DFT results

We ran DFT-r2SCAN on the ScO(031) surface [Pmmn, no. 59] and found that its work function is 3.30 eV. We ran r2SCAN+rVV10 on Nd14Bi6O15 [Immm, no. 71] and found that its volume is 21.5 Å³ per atom. We ran HSE06+D3 on RaGeAs2 [C2/c, no. 15] and found that its formation energy is -0.67 eV per atom. We ran r2SCAN+U on guyanaite (CrO(OH)) [Pmn21, no. 31] and found that its largest longitudinal piezoelectric stress coefficient is 0.88 C/m², its largest longitudinal piezoelectric strain coefficient is 2.2 pC/N, its largest piezoelectric shear coefficient is 2.9 pC/N, its hydrostatic piezoelectric coefficient is 3.7 pC/N, its least principal strain coefficient in a field along the polar axis is 0.5 pC/N and its largest transverse coefficient e31,f of a clamped film is 0.57 C/m². We ran DFT-r2SCAN on the Co7Pt6(10-14) surface [R-3m, no. 166] and found that its surface energy is 2.05 J/m². When LiVO3 [P21, no. 4] is calculated with DFT-r2SCAN, the largest coupling of a longitudinal thickness vibration is 3.1 %, the largest longitudinal piezoelectric strain coefficient is 7.4 pC/N, the largest longitudinal piezoelectric stress coefficient is 0.29 C/m², the largest transverse coefficient e31,f of a clamped film is 0.21 C/m², the largest longitudinal piezoelectric voltage coefficient is 122.2 mV m/N and the largest harvesting figure e31,f²/ε is 0.9 GPa. When SrZn2N2 [P-3m1, no. 164] is calculated with DFT-r2SCAN, the lattice thermal conductivity along a at 300 K by the Boltzmann equation in r2SCAN is 8.43 W/(m K), the lattice thermal conductivity along b at 300 K by the Boltzmann equation in r2SCAN is 8.43 W/(m K), the lattice thermal conductivity along c at 300 K by the Boltzmann equation in r2SCAN is 8.93 W/(m K), the free path beyond which half of the heat is carried at 300 K by the Boltzmann equation in r2SCAN is 31.0 nm, the mean lattice thermal conductivity with one isotope of each element at 300 K by the Boltzmann equation in r2SCAN is 8.80 W/(m K) and the share of the heat-carrying phonons' scattering that is by four-phonon collisions at 300 K by the Boltzmann equation in r2SCAN is 7.3 %. When RhSnSbO6 [P42nm, no. 102] is calculated with DFT-r2SCAN, the shear modulus is 99 GPa and the Young's modulus is 259 GPa. We ran r2SCAN+DMFT at 600 K with a fixed double counting, paramagnetic, with an assumed rate for phonons on Na3Mn6Ga2As6Te2 [P-3m1, no. 164] (double counting: fixed, bands: r2scan, kelvin: 600) and found that its resistivity at 600 K by DMFT is 1401 μΩ cm and its paramagnet's Seebeck coefficient at 600 K by DMFT is 61 μV/K. When Mg2PtGa [F-43m] is calculated with DFT-r2SCAN, the calculated band gap is 0.00 eV. When TlSe-type TlInS2 (temperature: 300, bands: hse06, carriers: electrons, doping: 19) is calculated with strained cells' levels (r2SCAN, without spin-orbit coupling), the electrons' deformation potential is 4.3 eV. We ran DFT-r2SCAN on MgSi [P21/m, no. 11] and found that its density is 2.30 g/cm³, its energy above competing phases is 120 meV/atom, its cohesive energy is 3.22 eV/atom and its states at Fermi level is 0.21 per eV per atom. We ran Boltzmann equation in the hybrid HSE06 on As2TeO8 [P21/c, no. 14] (temperature: 300) and found that its mean lattice thermal conductivity at 300 K by the Boltzmann equation in HSE06 is 15.45 W/(m K), its lattice thermal conductivity in HSE06 at 300 K in the worst direction is 10.4 W/(m K), its ratio of the best direction's lattice thermal conductivity to the worst's at 300 K by the Boltzmann equation in HSE06 is 2.21, its mean width of the phonons, as a share of their frequency, at 300 K by the Boltzmann equation in HSE06 is 0.88 % and its share of the lattice thermal conductivity that is tunnelling between modes at 300 K by the Boltzmann equation in HSE06 is 1.97 %. We ran DFT-r2SCAN on AuTaO3 [C2/m] and found that its formation energy is -2.10 eV per atom. We ran DD-r2SCANH on BeP2 [P21/c, no. 14] and found that its calculated band gap is 1.81 eV. When the marcasite-type RuP2(101) surface [Pnnm, no. 58] is calculated with DFT-r2SCAN, the surface energy is 1.63 J/m². We ran DFT-r2SCAN on Ba2IrH5 [P4/nmm, no. 129] and found that its volume is 16.4 Å³ per atom. We ran r2SCAN's bands fitted to HSE06's (with spin-orbit coupling) on Zn2BiSb3 [P41, no. 76] (temperature: 600, bands: hse06, carriers: electrons, doping: 19) and found that its band gap of the bands used, in HSE06 with spin-orbit coupling is 1.05 eV. We ran DFT-HSE06 on PbCdTe2 [I-42d, no. 122] and found that its calculated least direct gap is 2.05 eV and its calculated band gap with spin-orbit coupling is 1.32 eV. When LiZr4S7 [R3m, no. 160] is calculated with r2SCAN+rVV10, the shear modulus is 29 GPa and the Young's modulus is 73 GPa. We ran DD-r2SCANH with spin-orbit coupling on Ga3Mo2Se7 [P-6, no. 174] and found that its excess of the least direct gap over the band gap by DD-r2SCANH is 0.06 eV. When the pyrochlore Gd2Sn2O7(110) surface is calculated with DFT-r2SCAN, the surface energy is 2.04 J/m². We ran DFT-r2SCAN on AcTa7O19 [P1, no. 1] (temperature: 300) and found that its lattice thermal conductivity in its best direction at 300 K by the Boltzmann equation in r2SCAN is 9.47 W/(m K), its mean lattice thermal conductivity with one isotope of each element at 300 K by the Boltzmann equation in r2SCAN is 4.57 W/(m K), its share of the heat-carrying phonons' scattering that is by four-phonon collisions at 300 K by the Boltzmann equation in r2SCAN is 7.4 %, its free path beyond which half of the heat is carried at 300 K by the Boltzmann equation in r2SCAN is 15.6 nm, its lattice thermal conductivity along a at 300 K by the Boltzmann equation in r2SCAN is 1.93 W/(m K) and its lattice thermal conductivity along b at 300 K by the Boltzmann equation in r2SCAN is 9.47 W/(m K). We ran r2SCAN+rVV10 on (NO)F·3HF [Cc, no. 9] and found that its bulk modulus is 23 GPa. When Pt2Ga2Al [P3m1, no. 156] is calculated with r2SCAN, from the Fermi surface, the mean plasma frequency is 5.56 eV. When CsBi(CO3)2 [C2/c, no. 15] is calculated with DFT-HSE06, the calculated least direct gap is 5.74 eV. When ordered Hf0.5Ti0.5O2 [I41/a, no. 88] is calculated with DFT-HSE06, the calculated least direct gap is 5.12 eV and the calculated band gap with spin-orbit coupling is 4.97 eV. Measurements on Hf0.5Ti0.5O2 (orthorhombic, Pbcn) find an optical gap of 3.42 eV (film, annealed, indirect allowed transition, XPS Hf:Ti 0.38:0.62, optical absorption). When zinc-blende GaN is calculated with DFT-r2SCAN (remark: without LO-TO splitting), the highest zone-center phonon frequency is 546 cm⁻¹. Experimentally, GaN (F-43m) has a highest zone-centre phonon of 552 cm⁻¹. We ran r2SCAN+rVV10 on MgInAlS4 [Imma, no. 74] and found that its density is 3.46 g/cm³ and its cohesive energy is 4.13 eV/atom. When the ordered Ta0.5Nb0.5C(10-11) surface [P63/mmc, no. 194] is calculated with DFT-r2SCAN, the surface energy is 2.53 J/m². When Ba6Sr4Mg2Ga2OsTa2W3O30 [P3m1, no. 156] is calculated with r2SCAN+U, the formation energy is -2.88 eV per atom. We ran DFT-r2SCAN on B22P3S4 [R-3m] and found that its bulk modulus is 71 GPa.